## C7H13Cl2N (P212121, no. 19), pressure: 2 GPa
rVV10 results
volume: 8.3 Å³ per atom
experiment: C7H13Cl2N (P212121) at ambient pressure: volume = 9.96 Å³/atom (293 K, diffraction)

## K2SrZn2Se3S (P1, no. 1), ordered P1 structure with 41% unlike-atom pairs
SevenNet-0 (machine-learned potential) results
volume: 28.6 Å³ per atom

## silver thioaluminate (P3m1, no. 156), uniaxial strain ε = +0.5% along [11-20]
PBEsol results
volume: 17.9 Å³ per atom
experiment: unstrained AgAlS2 (P3m1): volume = 18.14 Å³/atom (diffraction)

## RbTlAu2I4 (I222, no. 23)
PET-OMAD-S (machine-learned potential) results
volume: 37.8 Å³ per atom

## Co3PtNi2 (P2/m, no. 10), uniaxial strain ε = +2.25% along [010]
EAM (force field) results
volume: 11.6 Å³ per atom

## CuGaSi2O6 (R3, no. 146), +1% equibiaxial strain in (0001)
HSE06 results
volume: 9.0 Å³ per atom

## Zn2Sc3AlO8 (R-3m, no. 166)
rigid-ion Morse (force field) results
volume: 11.3 Å³ per atom

## K2CdTiO4 (I-4, no. 82)
MACE-MPA-0 (machine-learned potential) results
remark: doubtful: it relaxed to a cell whose proportions differ from the given one's by over 8%
volume: 18.6 Å³ per atom